Within DFT (PBEsol), Cu2CrGaO4 in No. 164 (spins parallel) is found to have a volume per atom of 10.8 A^3/atom.
Within DFT (PBEsol), Nb6Au7 in R-3m is found to have a volume per atom of 17.5 A^3/atom.
Within DFT (PBEsol), BaAuSn in No. 194 is found to have a volume per atom of 30.7 A^3/atom.
C6H8N2O2 in No. 14 (at 4.5 GPa) was studied in rVV10, where its volume per atom equals 7.2 A^3/atom. In the lab, C6H8N2O2 (P21/c) at ambient pressure shows a volume of 8.64 Å³/atom (173 K, diffraction).
Within OFR2, Pd7In in No. 139 (at 2.5 GPa) is found to have a volume per atom of 14.9 A^3/atom.
Hf2Ir2Co2InPb in No. 115 was studied in PET-OMat-S (machine-learned potential), where its volume per atom equals 16.9 A^3/atom.
In5AlN3As3 in No. 156 was studied in PET-OMAD-S (machine-learned potential), where its volume per atom equals 20.4 A^3/atom.
BaVS3 (barium vanadium trisulfide) in No. 221 (at 2 GPa) was studied in DFT (PBEsol), where its volume per atom equals 19.9 A^3/atom. Experimentally, BaVS3 (P63/mmc) at ambient pressure has a volume of 22.06 Å³/atom (diffraction).
Within MACE-MPA-0 (machine-learned potential), Pb2Sn2SeS3 in No. 65 (+0.5% uniaxial strain along [001]) is found to have a volume per atom of 26.9 A^3/atom.
ZrVI6 in P-31m was studied in r2SCAN+D3(BJ), where its volume per atom equals 37.9 A^3/atom.
Within r2SCAN meta-GGA, Al3BN3Sb in Amm2 is found to have a volume per atom of 13.2 A^3/atom.
Within DFT (PBEsol), In4GaAs3Sb2 in No. 44 (+1.5% biaxial strain in the (010) plane) is found to have a volume per atom of 24.2 A^3/atom.
Ge2MoTe4 in C2/m was studied in r2SCAN meta-GGA, where its volume per atom equals 29.3 A^3/atom.
Within HSE06 hybrid DFT, AcLaTl2Te3Se in No. 8 (Cm order with 50% unlike pairs) is found to have a volume per atom of 38.4 A^3/atom.
Ge3SnC4 in No. 6 was studied in r2SCAN meta-GGA, where its volume per atom equals 14.2 A^3/atom.
LuNi2Ge2 in No. 139 was studied in MACE-MPA-0 (machine-learned potential), where its volume per atom equals 15.8 A^3/atom.
Within BEEF-vdW, Ti2Al3Pt3 in R-3m is found to have a volume per atom of 15.6 A^3/atom.
Within PET-OMat-S (machine-learned potential), TaRh5 in No. 65 (+1% biaxial strain in the (010) plane) is found to have a volume per atom of 14.7 A^3/atom.
TiVCr2N4 in No. 47 was studied in DFT (PBEsol) (remark: doubtful: it relaxed to a cell whose proportions differ from the given one's by over 8%), where its volume per atom equals 8.7 A^3/atom.
Cu2Al5 in I4/mmm (-2.25% biaxial strain in the (100) plane) was studied in r2SCAN meta-GGA, where its volume per atom equals 14.2 A^3/atom.
Within PET-OMat-S (machine-learned potential), Cs2RbRuF6 in I4/m is found to have a volume per atom of 20.9 A^3/atom.
Hf5MoCo4 in No. 123 was studied in CHGNet 0.3.0 (machine-learned potential), where its volume per atom equals 16.3 A^3/atom.
MnPtCu2 in P4/mmm (at 10 GPa) was studied in DFT (PBEsol), where its volume per atom equals 12.3 A^3/atom.
Cd5HgS3Te3 in No. 8 was studied in r2SCAN meta-GGA, where its volume per atom equals 30.1 A^3/atom.
Within r2SCAN meta-GGA, B2 RhIn (+0.5% biaxial strain in the (110) plane) is found to have a volume per atom of 16.6 A^3/atom. As measured, unstrained RhIn (Pm-3m) has a volume of 16.32 Å³/atom (diffraction).
Within r2SCAN+rVV10, 1T-tantalum(IV) selenide is found to have a volume per atom of 22.3 A^3/atom. Experimentally, TaSe2 (P63/mmc) has a volume of 21.75 Å³/atom (diffraction).
Ca4AgGeN2 in No. 38 was studied in r2SCAN meta-GGA, where its volume per atom equals 20.3 A^3/atom.
Within r2SCAN meta-GGA, LaAlTeSe in No. 6 (-0.75% uniaxial strain along [010]) is found to have a volume per atom of 27.5 A^3/atom.
Ni4AuIn in No. 12 (at 2.5 GPa) was studied in r2SCAN meta-GGA, where its volume per atom equals 12.9 A^3/atom.
Within PET-MAD-S 1.6 (machine-learned potential), BaSb3 in P21/c (-2.4% biaxial strain in the (001) plane) is found to have a volume per atom of 36.2 A^3/atom.
Within MACE-MPA-0 (machine-learned potential), CdY2GaO in No. 123 is found to have a volume per atom of 20.3 A^3/atom.
GaAlBi2 in Pmm2 (+3% biaxial strain in the (001) plane) was studied in PET-OMat-S (machine-learned potential), where its volume per atom equals 34.8 A^3/atom.